First-principles data

compound, space group, system, method, remark, result, measured
MoNbV₂C₃, "R3m, rhombohedral", -, r2SCAN, -, average volume per atom 10.8 A^3/atom, -
AlAu₃O₆, "C2/m, monoclinic", "+1% uniaxial strain along [010], other dimensions held", DD-r2SCANH, -, calculated smallest valence-to-conduction band gap at the same k-point 2.615 eV, -
Ta2Pb, I4/mmm, -, PBEsol, without LO-TO splitting, highest optical phonon frequency at Γ 162 cm⁻¹, -
Bi3O4At, P4/mmm, -, PBEsol, -, me* 0.15 m_0, -
AgInSeTe, R3m, -, WC, -, density of electronic states g(E) within roughly 0.2 eV on either side of the Fermi level 0.281 states/eV per atom, -
HfNb2Si2C5, R3m, -3% biaxial strain in the (0001) plane, PET-OMAD-S (machine-learned potential), -, E_strain 25.18 meV per atom; average in-plane stress (tensile positive) -10.73 GPa, -
hexagonal ZrO, P-62m, "+1.5% biaxial strain in the (0001) plane, other dimensions held", HSE06, -, density of electronic states g(E) within roughly 0.2 eV on either side of the Fermi level 0.025 states/eV per atom, -
Mo₃Co₄Ni₅, "P4/mmm, tetragonal", -0.75% uniaxial strain along [110], LDA, -, density of electronic states g(E) within roughly 0.4 eV on either side of the Fermi level 1.291 states/eV per atom, -
Sr₂Ni₂CP₂, "C2/m, monoclinic", -, PBEsol, -, formation energy from the elements -0.53 eV/atom, -
CsCdGaP₂, "C2/m, monoclinic", -, PET-MAD-S 1.6 (machine-learned potential), -, average volume per atom 28.3 A^3/atom, -
Hf₂RePt, "P4/mmm, tetragonal", -, optB88-vdW, "doubtful: differences from other cells or methods may come from unequal k-meshes, smearings or other settings", elastic stiffness coefficient c44 75.63 GPa, -
Ti5Ni3, P4/mmm, "+2.4% biaxial strain in the (001) plane, other dimensions held", MEAM (force field), -, E_strain 13.71 meV per atom; average in-plane stress (tensile positive) 6.112 GPa, -
Ba₂C₂Br, "C2/c, monoclinic", -, PBEsol, -, formation energy from the elements -0.72 eV/atom, -
keatite (SiO₂), -, -, PBEsol, -, me* 0.54 m_0, "SiO2 (amorphous): electron mass 0.5 m_e (film, tunnelling effective mass, thermally grown thin oxide, Fowler-Nordheim tunnelling)"
Cs₂Rb₂HgSb₂, "R3̄m, rhombohedral", +1% biaxial strain in the (0001) plane, r2SCAN, -, average volume per atom 53.8 A^3/atom, -
Sb₃S₃O, "P6₃/m, hexagonal", -, PBEsol, -, average volume per atom 23.4 A^3/atom, -
Cs₄Au₂AsP, "Amm2, orthorhombic", -, HSE06, -, me* 0.43 m_0, -
WAu3, Pmmn, -0.75% uniaxial strain along [010], HSE06, -, average volume per atom 16.7 A^3/atom, -
Y2Pd12BiAs, I4/mmm, -, r2SCAN, -, formation energy from the elements -0.52 eV/atom, -
Ti5Pt3Ni2Ge5, C2, at 15 GPa, HSE12, -, calculated band gap Eg 1.24 eV, -
TaNb3Co4P4, Pm, at 3 GPa, PBEsol, -, calculated band gap Eg 0.00 eV, -
Ca3SiO, Imma, -, HSE06, -, average volume per atom 20.9 A^3/atom, Ca3SiO (Pnma): volume 20.98 Å³/atom (diffraction)
CuAg₅, "Cmmm, orthorhombic", -3% biaxial strain in the (001) plane, PBEsol, -, E_strain 11.17 meV per atom; average in-plane stress (tensile positive) -4.123 GPa, -
V₂CrSi₆, "C222, orthorhombic", -, PET-OMat-S (machine-learned potential), -, lowest zone-centre optic mode frequency (negative when imaginary) 178.4 cm⁻¹, -